First-principles data

Within DFT (r2SCAN), La3Mg2Rh3 in P6_3/mcm, no. 193 is found to have a ΔEf of -0.60 eV atom⁻¹.
MgIn5Se8 in F-43m was studied in r2SCAN+rVV10, where its ΔEf equals -0.76 eV atom⁻¹.
F4SW in Pca2_1, no. 29 was studied in r2SCAN+U+rVV10, where its ΔEf equals -2.23 eV atom⁻¹.
Co3Rh4O12 in Im-3 was studied in r2SCAN+U, where its ΔEf equals -1.03 eV atom⁻¹.
Within DFT (r2SCAN), Al5IrPd4 in P4/mmm, no. 123 is found to have a ΔEf of -0.91 eV atom⁻¹.
PdRuZr4 in P4/mmm, no. 123 was studied in DFT (r2SCAN), where its ΔEf equals -0.46 eV atom⁻¹.
Ce2NpRb3S6 in C2/m, no. 12 was studied in r2SCAN+rVV10, where its ΔEf equals -2.06 eV atom⁻¹.
InSn2VCl8 in P-1 was studied in r2SCAN+U+rVV10, where its ΔEf equals -1.21 eV atom⁻¹.
Within DFT (r2SCAN), Ca3NaO6Os in R-3c, no. 167 is found to have a ΔEf of -2.47 eV atom⁻¹.
Al2Cu3La in Cmmm, no. 65 was studied in DFT (r2SCAN), where its ΔEf equals -0.40 eV atom⁻¹.
La5Zn2In5 in C2/m was studied in DFT (r2SCAN), where its ΔEf equals -0.57 eV atom⁻¹.
CaCuGa2 in R-3m, no. 166 was studied in DFT (r2SCAN), where its ΔEf equals -0.39 eV atom⁻¹.
Within r2SCAN+rVV10, Br8Ge3Mg in R-3m, no. 166 is found to have a ΔEf of -0.83 eV atom⁻¹.
Sr11Bi10 in I4/mmm was studied in r2SCAN+rVV10, where its ΔEf equals -1.06 eV atom⁻¹.
ordered TiI1.5Br0.5 in Pmn2_1, no. 31 was studied in r2SCAN+U+rVV10, where its ΔEf equals -1.12 eV atom⁻¹.
Ga2WZr6 in P-62m, no. 189 was studied in DFT (r2SCAN), where its ΔEf equals -0.26 eV atom⁻¹.
Ag2F6P in C2/c, no. 15 was studied in DFT (r2SCAN), where its ΔEf equals -2.14 eV atom⁻¹.
Within DFT (r2SCAN), P3Ta in Imm2, no. 44 is found to have a ΔEf of -0.51 eV atom⁻¹.
Within DFT (r2SCAN), Ba3Pt2Zn9 in Immm, no. 71 is found to have a ΔEf of -0.36 eV atom⁻¹.
TlPb2Cl6 in P42/mnm was studied in r2SCAN+rVV10, where its ΔEf equals -1.20 eV atom⁻¹.
CaYIn2Te4 in P2/m was studied in r2SCAN+rVV10, where its ΔEf equals -1.09 eV atom⁻¹.
Within DFT (r2SCAN), GeMnNi4 in C2/m, no. 12 is found to have a ΔEf of -0.20 eV atom⁻¹.
Within DFT (r2SCAN), BiCu2O2S2Y in P4mm, no. 99 is found to have a ΔEf of -1.51 eV atom⁻¹.
Fr2InLiSb2 in Ibam, no. 72 was studied in r2SCAN+rVV10, where its ΔEf equals -0.62 eV atom⁻¹.
KNa2Ni2O4 in P2_1/c, no. 14 was studied in r2SCAN+U, where its ΔEf equals -1.33 eV atom⁻¹.
BaInMg2 in P4/nmm, no. 129 was studied in DFT (r2SCAN), where its ΔEf equals -0.24 eV atom⁻¹.
Within DFT (r2SCAN), MgScSe2 in P-3m1, no. 164 is found to have a ΔEf of -1.62 eV atom⁻¹.
AtBr3Rb4 in Cmmm, no. 65 was studied in r2SCAN+rVV10, where its ΔEf equals -1.85 eV atom⁻¹.
Within DFT (r2SCAN), Ba3(VO)2(PO4)4 in P-1 is found to have a ΔEf of -2.81 eV atom⁻¹.
Within DFT (r2SCAN), CrMn2SnN in P4/mmm is found to have a ΔEf of -0.33 eV atom⁻¹.
In the lab, O3PbTi (P4mm) shows a formation enthalpy of -1194 kJ/mol (298 K, Kubaschewski's thermochemical tables). O3PbTi in P2_1/c, no. 14 was studied in DFT (r2SCAN), where its ΔEf equals -2.42 eV atom⁻¹.
Within DFT (r2SCAN), Sr2Mg15Al2 in R-3m is found to have a ΔEf of -0.04 eV atom⁻¹.